crystal & symmetry & system & functional & remark & result & measured \\
\hline
gas-phase reaction WCl5(NMe2) → WCl5 + NMe2 & - & - & ωB97M(2)//PBE0-D3(BJ) & not checked against measurements; spin-orbit coupling is treated only roughly & bond dissociation enthalpy, ΔH_298 222.5 kJ mol⁻¹ & - \\
the gas-phase dissociation MoCpH(CO) → MoH(CO) + Cp & - & - & ωB97M-V//ωB97X-D3(BJ) & not checked against measurements & energy required to break the bond at T = 0 K 3.96 eV & - \\
tetragonal PtHg$_2$ & P4/mmm & cell and coordinates from the r²SCAN meta-GGA & PBEsol & the lattice has imaginary phonons at 295 K in one or more functionals & average Fermi velocity 10.9 ×10⁵ m/s & - \\
wurtzite gallium mononitride & P6$_3$mc & Sb$_{\mathrm{N}}$ center, charge +1, spin 1/2, about C1 symmetry, nucleus: Ga with 3 N at 1.92 to 1.94 Å and 1 Sb at 2.41 Å, 2.41 Å from the atom with the most spin & DD-PBE0 on HSE06 geometries & the isotropic part lacks core polarization & Fermi contact term for ⁶⁹Ga -37.5 MHz; anisotropic part (A∥ − a$_{iso}$)/2 of the ⁶⁹Ga hyperfine interaction 5.95 MHz & - \\
gaseous SnOF & - & name: fluorooxotin & ωB97X-D3(BJ) & - & ω$_{harm}$ (mode 1 of 3, numbered by increasing wavenumber) 167 1/cm; ω$_{harm}$ (mode 2 of 3, numbered by increasing wavenumber) 577 1/cm; ω$_{harm}$ (mode 3 of 3, numbered by increasing wavenumber) 602 1/cm & - \\
Co & P63/mmc & in compression along [10-10], other stresses relaxed & r2SCAN & not checked against measurements; the functionals may not fail in the same way; the crystal gives way abruptly & theoretical compressive strength at the first true-stress peak 4.69 GPa; compressive strain (L$_0$ − L)/L$_0$ at the stress peak 3 % & - \\
Ru(0001), with a quarter layer of O in hcp hollows (2×2) & - & C atom (in C9H15Pt; bonded to 2 H and C, and to 2 Ru of the surface) of the adsorbed product of the step Pt(MeCp)Me3 → C9H15Pt* + H* (Pt(MeCp)Me3 dissociates at a C-H bond of the ring's methyl), coverage 0.99 per nm² & PBEsol ΔSCF on r²SCAN+rVV10 geometries & its lab check passed, but had no case like this; the product may have lower forms & binding energy of the C 1s photoemission line (zero at the Fermi level, calibrated using one measured line) 284.07 eV & - \\
gas-phase ion-pair formation e⁻ + TiCpF2 → TiCpF⁺ + F⁻ + e⁻ & - & - & PBE0-D3(BJ)//ωB97X-D3(BJ) & not checked against measurements & 0 K thermochemical threshold energy 9.20 eV & - \\
the aqueous half-reaction [PtCl2(OH)3(H2O)]⁻ + 2 H⁺ + 2 e⁻ ⇌ [PtCl2(OH)(H2O)]⁻ + 2 H2O & - & - & r²SCAN-D4/SMD//B3LYP-D4 with no outer waters & the same calculation in ωB97M-V/SMD missed its lab check; the method's mean absolute error on like measurements is 0.26 V & E⁰ vs. standard hydrogen electrode 0.86 V & - \\
anatase TiO2 & - & (001) film at +0.5% biaxial strain, space group I41/amd, the ideal anatase cell's axes a ≤ b, single domain at 0 K and fixed strain & PBEsol & the same calculation in r2SCAN+rVV10 missed its lab check & average static dielectric constant 57.9; static ε$_r$ perpendicular to the film surface 29.4; zero-frequency relative permittivity along a 72.1; static dielectric constant along b 72.1; static permittivity parallel to the c axis 29.4 & - \\
reaction Me-amd* → CH3NC(CH2)NCH3* + H* on Si-terminated MnP-type RhSi(011) (axes b < a < c) & - & Me-amd: N,N'-dimethylacetamidinate & rev-vdW-DF2 & - & d$_{TS}$(C-H), breaking bond 1.58 angstrom; ν‡ (magnitude of the imaginary frequency, fixed slab) 565 1/cm; net Bader charge of the adsorbate at the transition state -1.18 e; E$_{ZPE}$(TS) − E$_{ZPE}$(IS) -0.21 eV & - \\
Sr2Pb3 & P4/mbm & - & r2SCAN & - & unit cell dimension a 8.373 angstrom; cell length c 4.983 angstrom & a = 8.367, c = 4.883 Å \\
Si & Fd-3m & ordered alloy with B on 1 of 16 Si sites, neutral Si15B cell of symmetry F-43m, in tension along [111], other stresses relaxed & PBEsol & - & tensile Cauchy stress σ at a strain of 1% 1.48 GPa; tensile Cauchy stress σ at a strain of 2.5% 3.73 GPa; tensile Cauchy stress σ at a strain of 5% 7.57 GPa; tensile Cauchy stress σ at a strain of 7.5% 11.3 GPa; tensile Cauchy stress σ at a strain of 10% 14.9 GPa; tensile Cauchy stress σ at a strain of 12.5% 17.8 GPa & - \\
polar orthorhombic (Pca21) HfO2 with La on 3.12% of the cation sites and Ta on 3.12% of the cation sites & - & stress-free, one quasi-random Hf30LaTaO64 cell, uniform polarization reversal with oxygen crossing the cation planes, through Pbcm & LDA & not checked against measurements & switching barrier E$_b$ 156.6 meV per formula unit; E$_{reversed}$ − E$_{initial}$ (dopants fixed in place) 0.0 meV per formula unit; spontaneous polarization P$_s$ (half the switched charge along c) 67.5 μC/cm² & - \\
tetragonal ZrCuSi$_2$ & P4/nmm & cell and coordinates from the r²SCAN meta-GGA & r2SCAN & - & average Fermi velocity 5.85 ×10⁵ m/s & - \\
an O vacancy near the interface of Al2O3 on GaN(0001) & - & 0.8 Å into the amorphous Al2O3 from interface 1, the Ga face, (0001), of GaN against Al2O3, at a site bonded to 2 Al + 1 Ga & HSE06 & one site in one model; a metastable level; a lower structure may be missing; this method missed its lab check & E(+2/+1) − E$_V$, with E$_V$ of GaN 2.27 eV; thermodynamic transition level (+2/+1), energy below the conduction band edge of GaN 0.94 eV; E(+2/+1) − E$_V$, with E$_V$ of amorphous Al$_2$O$_3$ 2.78 eV; E$_c$ − E(+2/+1), amorphous Al$_2$O$_3$ 2.65 eV & - \\
the gas-phase dissociation InMe2(GeH3) → InMe2 + GeH3 & - & - & ωB97M-V//ωB97X-D3(BJ) & not checked against measurements & energy required to break the bond at T = 0 K 2.61 eV & - \\
CH$_3$CC_ads → CH$_2$CC_ads + H_ads on silicon-terminated tetragonal MoSi$_2$(112) & - & - & r²SCAN+rVV10//rev-vdW-DF2 & the same calculation in rev-vdW-DF2 missed its lab check; the surface itself rearranges & activation energy (E$_a$) relative to the adsorbed reactant state 1.88 eV & - \\
orthorhombic molybdenum mononitride & Pnma & cobalt impurity atoms dissolved, chemical-potential range limited by precipitation of the pure elements or by vacancies forming spontaneously, without other compounds as competing phases & optB86b-vdW on r²SCAN geometries & not checked against measurements; the perfect host can distort, which makes this less sure; this route is in doubt & Mo-rich equilibrium activation enthalpy of interstitial diffusion, with its most stable site as the zero of energy 5.14 eV; N-rich equilibrium activation enthalpy of interstitial diffusion, with its most stable site as the zero of energy 6.21 eV & - \\
a-HfO$_2$/a-SiO$_2$ MIM structure (TiN(001) electrodes, added O dose of 1.7 × 10¹⁴ atoms/cm²) & - & N atom (bonded to 5 Ti at 2.08 to 2.14 Å; in the electrode's outer plane against the amorphous SiO2) in a stack & LAK ΔSCF on r²SCAN geometries & atoms' shifts narrowly missed their lab check; one small model of the interface & nitrogen 1s photoelectron binding energy E$_b$ below the Fermi level, calibrated to one experimental reference line 396.49 eV; N 1s binding energy shift relative to the average peak position in the electrode interior -0.63 eV & - \\
amorphous Al2O3 with 7.2 OH per nm² & - & reaction O-H* + HfCp2Me2 → O-Hf(C5H5)2Me* + CH4 (HfCp2Me2 = bis(cyclopentadienyl)dimethylhafnium), 1.11 nm² cell, gas at 10 Pa & transition-state theory on rev-vdW-DF2//r²SCAN+rVV10 & this method missed its lab check on sticking probabilities; includes a surface proton's move; one patch of a glass that a learned potential made; the slab has a lower form & k$_B$ T² d ln k/dT for the reaction from the adsorbed state at 250 °C 0.11 eV; log10 of the surface reaction rate constant relative to the adsorbed state, k in s⁻¹, T = 250 °C 12.0 & - \\
LaAg2 & Imma & r2SCAN structure, axes a < b < c & r²SCAN + Boltzmann transport with a constant mean free path & not checked against measurements & relative resistivity change in a transverse magnetic field (orbital effect, averaged over three axes, B times mean free path of 100 T nm) 2.8 %; relative resistivity change in a transverse magnetic field (orbital effect, averaged over three axes, B times mean free path of 1000 T nm) 68 %; ordinary (orbital) longitudinal magnetoresistance averaged over three axes at a field–mean-free-path product of 100 T nm 0.93 %; ordinary (orbital) longitudinal magnetoresistance averaged over three axes at a field–mean-free-path product of 1000 T nm 19 % & - \\
hydroxylated m-HfO$_2$($\bar{1}$11) (2.3 nm⁻² terminal OH, 2.3 nm⁻² bridging OH) with 4.6 nm⁻² adsorbed HCl & - & periodic surface cell, 1.31 nm² in area & r²SCAN+rVV10 & - & broken backbonds per supercell 0.0 & - \\
reaction cyclo[CCCHCHCH]* → CCHCHCHC* on Ru/Si-terminated CsCl-type RuSi(110) & - & - & harmonic transition-state theory on RPBE//rev-vdW-DF2 & - & log10 k$_{fwd}$ (s⁻¹) at 200 °C 3.6; log10 k$_{fwd}$ (s⁻¹) at 300 °C 5.3; log10 k$_{fwd}$ (s⁻¹) at 400 °C 6.5; log₁₀ of the backward rate constant k$_b$ (s⁻¹) at 300 °C 8.1 & - \\